{"compound": "Ru₇Co (112̄0) surface", "space_group": "P6̄m2, no. 187", "system": "film thickness 5.4 Å", "method": "MACE-MPA-0 (machine-learned potential)", "E_surf [J/m^2]": 3.0}
{"compound": "Mg₂Zn₃S₄Se (100) surface", "space_group": "I4̄m2, no. 119", "system": "film thickness 3.9 Å", "method": "r2SCAN+D3(BJ)", "CBM depth below vacuum [eV]": 3.2}
{"compound": "PtS₂", "space_group": "R3̄m, no. 166", "system": "2D sheet, 3 layers thick", "method": "HSE06+D3", "m_e* [m_0]": 0.34}
{"compound": "Fe2Co2Ge", "space_group": "R-3m", "method": "r2SCAN+rVV10", "remark": "doubtful: it includes the strain energy of another functional's geometry", "formation energy per atom [eV atom⁻¹]": -0.2}
{"compound": "Pd₂AuSn₄ (101̄1) surface", "space_group": "R3̄m, no. 166", "system": "film thickness 11.2 Å", "method": "optB86b-vdW", "remark": "doubtful", "electron work function [eV]": 4.4}
{"compound": "BaAg₂Al₂", "space_group": "I4/mmm, no. 139", "method": "MACE-MPA-0 (machine-learned potential)", "remark": "without LO-TO splitting", "highest phonon wavenumber at q = 0 (without LO–TO splitting) [cm-1]": 228}
{"compound": "FeNiGa₂", "space_group": "P4/mmm, no. 123", "method": "rMS-RPBEl", "D(E) averaged from about 0.4 eV below to about 0.4 eV above E_F [states/eV per atom]": 0.448}
{"compound": "K₂NaInBr₄", "space_group": "P2/m, no. 10", "system": "Tl atom occupying an In lattice site, 1/4 substitution", "method": "DD-r2SCANH", "computed max. energy gap near E_F [eV]": 5.070, "computed HOMO-LUMO gap [eV]": 5.070}
{"compound": "ScZr3O", "space_group": "Pm-3m", "system": "Bi substituting for Sc, 1 in 8", "method": "r2SCAN-L", "D(E) averaged from about 0.4 eV below to about 0.4 eV above E_F [states/eV per atom]": 0.973}
{"compound": "Ti₅V₃C₄", "space_group": "Cm, no. 8", "system": "neutral C vacancy defect (site 1 of 4), 36-atom cell, chemical potentials of the pure elements", "method": "DFT (r2SCAN)", "formation enthalpy [eV]": 2.9}
{"compound": "RbCrC₂O₆", "space_group": "R3̄, no. 148", "method": "DFT (r2SCAN)", "largest local magnetic moment (spin contribution) [μB]": 2.591}
{"compound": "TlCrOsO₆ (112̄0) surface", "space_group": "P312, no. 149", "system": "film thickness 7.6 Å", "method": "DFT (r2SCAN)", "CBM depth below vacuum [eV]": 5.9}
{"compound": "Ga3Al2N2P3", "space_group": "Cm", "system": "(010) surface, 3.6 Å film", "method": "hybrid DFT (HSE06)", "CBM depth below vacuum [eV]": 3.1}
{"compound": "Mg3ZnW4N8", "space_group": "C2/m", "method": "PET-OMAD-S (machine-learned potential)", "v_t (polycrystal) [km s⁻¹]": 4.018, "Θ_D (elastic) [K]": 621.5}
{"compound": "ScAu₂AgGa₂ (112̄0) surface", "space_group": "P3̄m1, no. 164", "system": "film thickness 8.9 Å", "method": "hybrid DFT (HSE06)", "electron work function [eV]": 4.4}
{"compound": "Ca₂Au₃Zn₆", "space_group": "P6̄2m, no. 189", "method": "DFT (r2SCAN)", "formation energy per atom [eV atom⁻¹]": -0.4}
{"compound": "Mg₂HgZn₂Se₅", "space_group": "R3m, no. 160", "method": "DFT (r2SCAN)", "average volume per atom [Å^3/atom]": 25}
{"compound": "In₃Ga₅Se₄S₄", "space_group": "Pm, no. 6", "system": "2D sheet, 2 layers thick", "method": "HISS", "m_e* [m_0]": 0.26}
{"compound": "Cu12Al3Ge", "space_group": "Im-3m", "method": "PET-OMAD-S (machine-learned potential)", "G_VRH [GPa]": 44.77, "Hill-averaged Young's modulus [GPa]": 120.6, "highest Γ-point phonon frequency of the simulation cell [cm-1]": 289.7, "ΔE_mix vs. Pm3̄m Cu₃Ge and Pm3̄m Cu₃Al [meV/atom]": -0.808, "ν (Hill average)": 0.347, "longitudinal sound speed in the polycrystalline material [km s⁻¹]": 4.912}
{"compound": "NaTlSbCl₆", "space_group": "P312, no. 149", "system": "neutral O interstitial defect, 27-atom host supercell", "method": "DFT (r2SCAN)", "max. displacement of host atoms [Å]": 1.617}
{"compound": "Sr₄RuGaO₈", "space_group": "Cmmm, no. 65", "system": "neutral Sr vacancy defect (site 2 of 2), 28-atom cell, chemical potentials of the pure elements", "method": "SevenNet-0 (machine-learned potential)", "remark": "not the ground state", "formation enthalpy [eV]": 6.5}
{"compound": "Ti3Ni2Si3", "space_group": "Cmcm", "system": "neutral Ti vacancy (15-fold site), 48-atom cell, from the pure elements", "method": "hybrid DFT (HSE06)", "remark": "doubtful: it includes the strain energy of another functional's geometry", "formation enthalpy [eV]": 3.7}
{"compound": "CsMnBr₃", "space_group": "P6₃/mmc, no. 194", "method": "HISS", "remark": "not the ground state", "average volume per atom [Å^3/atom]": 34, "measured": "volume = 32.76 Å³/atom (diffraction)"}
{"compound": "ordered Cd₀.₄Zn₀.₆Se", "space_group": "R3m, no. 160", "system": "Bi atom occupying a Cd lattice site (site 2 of 2), 1/6 substitution", "method": "DFT (r2SCAN)", "computed max. energy gap near E_F [eV]": 1.388, "computed HOMO-LUMO gap [eV]": 0.000}
{"compound": "ordered Ga₀.₇₅Al₀.₂₅As", "space_group": "P3m1, no. 156", "system": "Bi atom occupying an As lattice site (site 1 of 4), 1/16 substitution", "method": "DFT (LDA)", "remark": "doubtful: it includes the strain energy of another functional's geometry", "energy of substitution [eV]": 1.2}
{"compound": "Sc4Te4Se", "space_group": "C2/m", "system": "P substituting for Te (5-fold site), 1 in 12", "method": "DFT-PBEsol", "energy of substitution [eV]": -0.2}
{"compound": "NbNiGe", "space_group": "I4/mmm, no. 139", "method": "PET-OMat-S (machine-learned potential)", "softest optical mode frequency at q = 0 (negative if unstable) [cm-1]": 117.2}
{"compound": "ScZr₃N₄", "space_group": "Pm3̄m, no. 221", "method": "DFT (r2SCAN)", "lattice parameter a [Å]": 4.567, "ρ [g cm⁻³]": 6.530, "average nearest-neighbor distance [Å]": 2.284, "Zr–neighbour distance averaged over the 6 closest atoms [Å]": 2.284}
{"compound": "NaSr₂RuO₆", "space_group": "P2₁/c, no. 14", "method": "hybrid DFT (HSE06)", "computed HOMO-LUMO gap [eV]": 1.058, "largest local magnetic moment (spin contribution) [μB]": 0.559}
{"compound": "Pd₄NiCuSn₂", "space_group": "Pmmm, no. 47", "system": "Ag atom occupying a Ni lattice site, 1/4 substitution", "method": "DFT-PBEsol", "D(E) averaged from about 0.4 eV below to about 0.4 eV above E_F [states/eV per atom]": 0.415}
{"compound": "ordered Si₀.₅Ge₀.₂₅Sn₀.₂₅ (010) surface", "space_group": "Fmm2, no. 42", "system": "14.5 Å slab, dangling bonds saturated with H", "method": "DFT (r2SCAN)", "CBM depth below vacuum [eV]": 3.8}
{"compound": "W₂Mo₂S₃Te₅", "space_group": "P3m1, no. 156", "method": "rVV10", "formation energy per atom [eV atom⁻¹]": -0.3}